Computed values

rhombohedral GeSi$_{5}$C$_{2}$ [R3m] ((0001) biaxial strain, ε = +1%) was studied in DFT-PBEsol, where its electronic density of states near the Fermi level (within about 0.2 eV) equals 0.230 states/eV per atom and its direction-averaged in-plane stress σ$_{ip}$ (positive for tension) equals 0.287 GPa.
SnGe2C [P3m1] was studied in DFT-PBE (remark: doubtful: it includes the strain energy of another functional's geometry), where its enthalpy of formation equals 0.44 eV atom⁻¹.
tetragonal Ir$_{2}$BaB$_{2}$ [I4/mmm] was studied in DFT-PBE, where its lattice parameter a equals 3.955 angstrom, its lattice constant c equals 11.47 angstrom, its calculated density equals 10.06 g/cc and its average nearest-neighbor distance ⟨d$_{NN}$⟩ equals 2.399 angstrom. As measured, it has a = 3.935 Å.
cubic rhenium trioxide [Pm-3m] (initial structure: Im-3) was studied in DFT (LDA), where its enthalpy of formation equals -1.95 eV atom⁻¹. Experiment gives it a formation enthalpy of -611 kJ/mol (cubic, 298 K).
hexagonal RhHfGe [P-62m] ((0001) biaxial strain, ε = +0.75%) was studied in DFT (r2SCAN), where its average volume per atom equals 16.3 Å^3/atom.
Within DFT-PBEsol, rhombohedral AlCuLi$_{2}$As$_{2}$ [R3m] (under an applied pressure of 10 GPa) is found to have a lattice parameter a of 3.960 angstrom, a lattice constant c of 19.46 angstrom, a calculated density of 4.792 g/cc and an average nearest-neighbor distance ⟨d$_{NN}$⟩ of 2.354 angstrom.
Within LAK, Na2AgSn [P63/mmc] is found to have an electronic density of states near the Fermi level (within about 0.2 eV) of 0.525 states/eV per atom.
orthorhombic CrYGe$_{2}$ [Cmcm] was studied in DFT-PBEsol, where its average volume per atom equals 19.2 Å^3/atom.
Within rigid-ion Morse (force field), monoclinic Zn$_{5}$MgO$_{6}$ [Cm] ((001) biaxial strain, ε = -1.6%) is found to have a strain energy of 3.202 meV/atom and a direction-averaged in-plane stress σ$_{ip}$ (positive for tension) of -2.774 GPa.
Within DFT (r2SCAN), Rh5B4 [P63/mmc] (-1% uniaxial strain along [11-20]) is found to have a lattice parameter a of 3.317 angstrom, a lattice constant c of 20.46 angstrom, a calculated density of 9.559 g/cc, an average nearest-neighbor distance ⟨d$_{NN}$⟩ of 2.117 angstrom, a shortest center-to-vertex distance in the Rh coordination polyhedron of 2.064 angstrom and a maximum distance from Rh to its first-shell neighbors of 2.304 angstrom. In experiments on unstrained Rh5B4 (hexagonal, P63/mmc), a = 3.306, c = 20.394 Å and the density is 9.6 g/cm³ (theoretical density from lattice).
Within rVV10+U, Bi2FeO6Ti [#38] (under biaxial strain of -4.5% in the (001) plane) is found to have a maximum local spin moment of 3.739 Bohr magnetons.
Within DFT-PBEsol, tetragonal scandium arsenate (ScAsO$_{4}$) [I-4] (lattice parameters set to ScPO$_{4}$ values) (remark: doubtful) is found to have a hole effective mass m$_{h}$* harmonically averaged over directions of 3.562 m_e.
Within DFT-PBEsol, orthorhombic Hg$_{3}$MgS$_{2}$Se$_{2}$ [Amm2] is found to have a calculated electronic band gap of 0.00 eV.
C14 Fe$_{2}$Ti (under uniaxial strain of +1% in the [11-20] direction) was studied in MACE-MPA-0 (machine-learned potential), where its average volume per atom equals 13.0 Å^3/atom. Experimentally, unstrained Fe2Ti (P63/mmc) has a volume of 12.89 Å³/atom (diffraction).
Within DFT-PBE, Ti4InAlN2 [P-6m2] is found to have a lattice parameter a of 3.043 angstrom, a lattice constant c of 13.86 angstrom, a calculated density of 5.397 g/cc and an average nearest-neighbor distance ⟨d$_{NN}$⟩ of 2.298 angstrom.
Within PET-OMat-S (machine-learned potential), ScYAl2N4 [Pm] (remark: without LO-TO splitting) is found to have an ω$_{max}$(Γ) of 699 cm-1.
monoclinic Pb$_{2}$Na$_{3}$ [C2/m] was studied in DFT (LDA), where its average volume per atom equals 28.5 Å^3/atom.
orthorhombic dicalcium ruthenate (Ca$_{2}$RuO$_{4}$) [Cmce] (+1.5% [010] uniaxial strain, lateral dimensions fixed) was studied in DFT-PBEsol, where its average nearest-neighbor distance ⟨d$_{NN}$⟩ equals 2.059 angstrom, its shortest center-to-vertex distance in the O coordination polyhedron equals 1.925 angstrom and its maximum distance from O to its first-shell neighbors equals 2.257 angstrom.
trigonal AlSc$_{2}$N$_{3}$ [P-3m1] was studied in DFT (LDA), where its enthalpy of formation equals -2.10 eV atom⁻¹.
Within PBE+D3, a 2D sheet of bismuth sulfide (Bi$_{2}$S$_{3}$) is found to have a CBM depth below vacuum of 5.38 eV.
trigonal AlFeNSb [P3m1] was studied in DFT (r2SCAN), where its electronic density of states near the Fermi level (within about 0.2 eV) equals 0.533 states/eV per atom and its Fermi velocity averaged over the Fermi surface equals 5.383 10⁵ m/s.
NaCl-type thulium antimonide was studied in r²SCAN+D4, where its net spin moment equals 0.85 Bohr magnetons per atom.
TiWAl2 [I4/mmm] was studied in RPBE, where its average volume per atom equals 15.9 Å^3/atom.
Within DFT (LDA), InAl4BN6 [P3m1] is found to have an enthalpy of formation of -1.18 eV atom⁻¹.